Simulation summary

At the r2SCAN level, Ti$_{4}$VGe$_{3}$ [P$\bar{3}$1m, no. 162] shows a largest atomic moment of 0.66 μB, a magnetisation of 0.05 T, a size of the spin polarisation at Fermi level of 0.00 % and a lead of parallel spins over the best other order of 6 meV per magnetic atom.

According to r2SCAN+U, Ca$_{2}$Nd$_{2}$FeNb$_{3}$O$_{14}$ [P2/c, no. 13] (remark: 4f moments left out) has a largest atomic moment of 4.03 μB, a magnetisation of 0.00 T and a lead of parallel spins over the best other order of -8 meV per magnetic atom.

According to r2SCAN, Bi$_{2}$Os$_{2}$O$_{7}$ pyrochlore has a largest atomic moment of 0.78 μB, a magnetisation of 0.00 T, a size of the spin polarisation at Fermi level of 0.00 % and a lead of parallel spins over the best other order of -54 meV per magnetic atom.

At the r2SCAN+rVV10 level, Ta$_{4}$Co$_{3}$ [P6/mmm, no. 191] shows a largest atomic moment of 1.17 μB, a magnetisation of 0.00 T, a size of the spin polarisation at Fermi level of 0.00 % and a lead of parallel spins over the best other order of -9 meV per magnetic atom.

According to r2SCAN, Fe$_{3}$Al [Fm$\bar{3}$m, no. 225] has a largest atomic moment of 2.64 μB, a magnetisation of 1.79 T, a size of the spin polarisation at Fermi level of 70 % and a lead of parallel spins over the best other order of 120 meV per magnetic atom. Experiment gives it an ordered moment of 2.14 μB (for Fe, Fe I site) and a saturation magnetisation of 1.4 T.

According to r2SCAN, Fe4Co3Si3 [R3m] has a largest atomic moment of 2.92 μB, a magnetisation of 1.20 T, a size of the spin polarisation at Fermi level of 100 % and a lead of parallel spins over the best other order of 17 meV per magnetic atom.

At the r2SCAN+U+rVV10 level, NdFeO3 [Pnma] (remark: 4f moments left out) shows a largest atomic moment of 3.92 μB, a magnetisation of 0.00 T and a lead of parallel spins over the best other order of -234 meV per magnetic atom. Experiment gives it an ordered moment of 4.57 μB (for Fe, 43 K, neutron powder diffraction) and a saturation magnetisation of 0.00616 T (orthoferrite (perovskite), 298 K, weak net moment of canted antiferromagnet).

According to r2SCAN, Zr8Ge7MoO32 [I-4] has a largest atomic moment of 0.95 μB, a magnetisation of 0.00 T and a lead of parallel spins over the best other order of -1 meV per magnetic atom.